DFT results

* NaLiCuPS4 [I-4], +1.6% biaxial strain in the (001) plane, other dimensions held: HSE06 calculated VBM–CBM gap 3.3 eV
* K2Pt3Se4 [Fmmm]: vdW-DF-cx volume 26 Å³/atom
* HgMg4STe4 [R3m]: PET-MAD-S 1.6 (machine-learned potential) volume 32 Å³/atom
* TiRhGe [P-62m]: PBEsol (remark: without LO-TO splitting) highest phonon wavenumber at q = 0 (without LO–TO splitting) 293 1/cm
* Ag2VPO6 [C2/m], +1% biaxial strain in the (010) plane: DD-r2SCANH calculated direct gap E_g,dir 4.064 eV
* Ir-Zn-Al compound Ir5ZnAl4 [P4/mmm]: PBEsol density of states N(E) averaged over approximately E_F ± 0.2 eV 0.124 states/eV per atom, Hill shear modulus 130.2 GPa, Young's modulus E in the Hill approximation 331.8 GPa, elastic stiffness coefficient c11 405.0 GPa, elastic stiffness coefficient c12 168.8 GPa, elastic stiffness coefficient c13 165.5 GPa
* In4AlP4As [Imm2], +3% biaxial strain in the (010) plane: r2SCANh calculated direct gap E_g,dir 1.292 eV, strain energy E_s 19.68 meV/atom, mean in-plane normal stress in the tension-positive convention 4.095 GPa
* Na3WO3F3 [R3]: HSE06 volume 13 Å³/atom
* Ba3SrCa4Sb4 (barium strontium calcium antimonide) [Amm2]: HSE06 formation energy -1.1 eV per atom
* MgVRh2 [P4/mmm]: HSE06 calculated VBM–CBM gap 0.0 eV
* Ca-Cd compound Ca4Cd [I4/m]: PBEsol elastic stiffness coefficient c33 37.94 GPa, elastic stiffness coefficient c44 17.56 GPa, ν (Hill average) 0.309, isotropic aggregate V_P 3.664 km/s, v_t (polycrystal) 1.928 km/s, Debye temperature derived from elastic moduli 195.9 K
* Al [Fm-3m], +1.12% shear strain between [001] and [110]: HSE06 calculated VBM–CBM gap 0.0 eV; vs experiment: unstrained Al (Fm-3m): band gap 0 eV (a metal, no gap)
* Hf-Ti-Cu compound HfTiCu [P4/mmm]: PET-OMat-S (machine-learned potential) bulk modulus 116 GPa
* WMo3N4 (tungsten molybdenum nitride) [Pmm2]: MS2 (remark: doubtful: it includes the strain energy of another functional's geometry) formation energy -0.3 eV per atom
* BiSb3P4Se4 [P1]: MACE-MPA-0+D3(BJ) (machine-learned potential) (remark: without LO-TO splitting) highest phonon wavenumber at q = 0 (without LO–TO splitting) 326 1/cm
* SrZn2GeP [I4mm]: LDA volume 20 Å³/atom
* GaAl3As4 [P-43m], -3% biaxial strain in the (001) plane: r²SCAN frequency of the lowest Γ-point optical mode (negative values denote imaginary frequencies) 89.72 1/cm, orientation-averaged phonon thermal conductivity at 300 K 50.87 W m-1 K-1, lattice thermal conductivity κ_⊥ (normal to c) at 300 K 49.10 W m-1 K-1, c-axis component of the lattice thermal conductivity tensor at 300 K 54.39 W m-1 K-1, isotopically pure lattice thermal conductivity κ_pure at 300 K, averaged over x, y and z 51.55 W m-1 K-1
* MoVSe4 (molybdenum vanadium selenide) [P-6m2], on the lattice of MoVS4: HSE06 largest local spin magnetic moment μ_spin 1.123 μ_B
* Ca2Ga4SO7 [R3m]: SevenNet-0 (machine-learned potential) (remark: without LO-TO splitting) highest phonon wavenumber at q = 0 (without LO–TO splitting) 652 1/cm
* Pb2Si3 (lead silicide) [R-3m]: PET-OMAD-S (machine-learned potential) bulk modulus 51 GPa
* Mg8SeSTe6 [Pm], -2% uniaxial strain along [010]: PET-MAD-S 1.6+D3(BJ) (machine-learned potential) volume 30 Å³/atom
* AlB2-type CrB2 [P6/mmm], +0.75% biaxial strain in the (11-20) plane: r2SCAN+SOC density of states N(E) averaged over approximately E_F ± 0.2 eV 0.393 states/eV per atom, largest local spin magnetic moment μ_spin 2.203 μ_B, highest atom-resolved orbital moment m_L in absolute value 0.010 μ_B; vs experiment: unstrained CrB2 (hexagonal C32 (AlB2-type), P6/mmm): ordered moment 0.5 μB (single crystal, for Cr, neutron scattering)
* La-Au-Ga compound LaAuGa6 [P4/mmm], -1% biaxial strain in the (100) plane: r²SCAN density of states N(E) averaged over approximately E_F ± 0.2 eV 0.244 states/eV per atom, strain energy E_s 1.577 meV/atom, mean in-plane normal stress in the tension-positive convention -1.322 GPa
* VCrSe2 [P-4m2]: PBEsol+DMFT maximum dynamically screened moment of a d shell in the paramagnetic state 0.180 μ_B, largest unscreened (instantaneous) d-shell local moment 2.014 μ_B, ratio of the quasiparticle effective mass to the band mass 1.340
* La-Pd-Ga compound LaPdGa [C2/m]: HSE06 calculated VBM–CBM gap 0.0 eV
* SnGe3C2 [P3m1], at 5 GPa: LDA (remark: without LO-TO splitting) highest phonon wavenumber at q = 0 (without LO–TO splitting) 679 1/cm
* K2SnSe3 (potassium tin selenide) [P-1]: r²SCAN frequency of the lowest Γ-point optical mode (negative values denote imaginary frequencies) 37.07 1/cm, average high-frequency dielectric constant 4.150, mean long-wavelength refractive index 2.037
* Y-Zn-Al compound Y2Zn3Al [Cm]: SG4 formation energy -0.4 eV per atom
* Mg-Ti-Ir-Al compound MgTiIrAl [F-43m]: PBEsol formation energy -0.6 eV per atom
* TaRuC [P-62m], on the lattice of ZrRuC: MS0 density of states N(E) averaged over approximately E_F ± 0.2 eV 0.575 states/eV per atom
* Ru-Ir-Au compound RuIrAu2 [I-4m2]: PBEsol calculated VBM–CBM gap 0.0 eV
* Ba2VSbO6 [Fm-3m]: r2SCAN-L volume 13 Å³/atom